According to r²SCAN, WAs2 (space group C2/m) (+3% uniaxial strain along [010]) has a mean atomic volume of 17.3 Å^3/atom. According to HSE06, rhombohedral K₂BaSnI₆ (space group R3, no. 146) has a mean atomic volume of 49.6 Å^3/atom. At the rev-vdW-DF2 level, tetragonal PdCu₂Al₃ (space group P4/mmm, no. 123) shows a mean atomic volume of 13.6 Å^3/atom. According to PBEsol, rhombohedral ordered Mg₀.₆Zn₀.₄O (space group R-3m, no. 166) (-0.8% (0001) biaxial strain) has a mean atomic volume of 9.4 Å^3/atom. At the HSE06 level, Cu2Ga3 (space group P-3m1) (+0.75% uniaxial strain along [0001]) shows a mean atomic volume of 15.5 Å^3/atom. According to PBEsol, tetragonal K₂CsOBr (space group P4/mmm, no. 123) has a mean atomic volume of 31.3 Å^3/atom. At the PBEsol level, Ba2ScRuO6 (space group Fm-3m) (remark: not the ground state) shows a mean atomic volume of 13.2 Å^3/atom. At the PBEsol level, ScInAl2N4 (space group P-4m2) shows a mean atomic volume of 12.5 Å^3/atom. At the TM level, tetragonal tin disulfide (SnS₂) (space group I-42d, no. 122) shows a mean atomic volume of 26.6 Å^3/atom. At the modified Tersoff (force field) level, hexagonal diamond silicon (space group P6₃/mmc, no. 194) (uniaxial strain ε = +1% along [0001]) shows a mean atomic volume of 20.1 Å^3/atom. Experimentally, unstrained Si (Fd-3m) has a volume of 20.02 Å³/atom (300 K, diffraction). According to HISS, Sr2Mg3O5 (space group Immm) (+0.8% uniaxial strain along [001]) has a mean atomic volume of 12.8 Å^3/atom. At the HISS+SOC level, tetragonal Ag₂UO₄ (space group I4/mmm, no. 139) shows a mean atomic volume of 15.4 Å^3/atom. According to TM, rhombohedral Be₃ZnS₂Se₂ (space group R3m, no. 160) has a mean atomic volume of 16.8 Å^3/atom. At the PBEsol level, orthorhombic Au₃Zn₂ (space group Immm, no. 71) shows a mean atomic volume of 15.7 Å^3/atom. At the BEEF-vdW level, cubic IrAg₇ (space group Fm-3m, no. 225) (+3% (001) biaxial strain) shows a mean atomic volume of 18.1 Å^3/atom. According to r²SCAN, α-PbO2-type silica has a mean atomic volume of 7.7 Å^3/atom. Experimentally, SiO2 (P3221) has a volume of 12.54 Å³/atom (diffraction). According to PET-MAD-S 1.6 (machine-learned potential), Ag2CdGeSe2Te2 (space group C2) (+0.5% uniaxial strain along [010]) has a mean atomic volume of 29.2 Å^3/atom. At the HSE06 level, tetragonal CuCd₂GaSe₄ (space group I-4, no. 82) shows a mean atomic volume of 25.4 Å^3/atom. According to PBEsol, hexagonal Mn₂Ge (space group P6₃/mmc, no. 194) (-0.5% (0001) biaxial strain) has a mean atomic volume of 12.0 Å^3/atom. According to SevenNet-l3i5+D3(BJ) (machine-learned potential), VF5 (space group P4/n) has a mean atomic volume of 14.5 Å^3/atom. In the lab, VF5 (Pnma) shows a volume of 14.16 Å³/atom (diffraction). According to PBEsol, tetragonal Ti₂PtPdCu₂Al₂ (space group P-4m2, no. 115) has a mean atomic volume of 14.1 Å^3/atom. At the optB88-vdW level, Sr2CuO2Br (space group R-3m) shows a mean atomic volume of 22.2 Å^3/atom. In experiments on it, the volume is 22.21 Å³/atom (diffraction). According to r²SCAN, tetragonal Na₂Ca₂AsP (space group P-4m2, no. 115) has a mean atomic volume of 26.6 Å^3/atom. According to MACE-MPA-0 (machine-learned potential), rhombohedral CaBi₂HfO₆ (space group R3, no. 146) (-3.6% (0001) biaxial strain) has a mean atomic volume of 14.8 Å^3/atom. At the HISS level, Cu2ZnSnSeTe3 (space group Cm) shows a mean atomic volume of 27.2 Å^3/atom. According to revTPSS, cubic ScZrRuCu (space group F-43m, no. 216) has a mean atomic volume of 16.7 Å^3/atom. According to vdW-DF3-opt1, tetragonal ZrGaAl₂ (space group I4/mmm, no. 139) (external pressure of 10 GPa) has a mean atomic volume of 16.0 Å^3/atom. According to MACE-MPA-0 (machine-learned potential), BaS2 (space group Immm) has a mean atomic volume of 31.9 Å^3/atom. Experiment gives BaS2 (C2/c) a volume of 29.04 Å³/atom (diffraction). According to rev-vdW-DF2, tetragonal LaY₂In (space group P4/mmm, no. 123) has a mean atomic volume of 30.5 Å^3/atom. According to PET-MAD-S 1.6 (machine-learned potential), hexagonal In₂C (space group P6₃/mmc, no. 194) has a mean atomic volume of 18.7 Å^3/atom. At the r²SCAN level, tetragonal Cd₂HgZnSe₄ (space group P-4m2, no. 115) shows a mean atomic volume of 27.4 Å^3/atom. At the PBEsol level, rhombohedral Mo₃Co₃Al₂ (space group R32, no. 155) (external pressure of 4 GPa) shows a mean atomic volume of 12.9 Å^3/atom.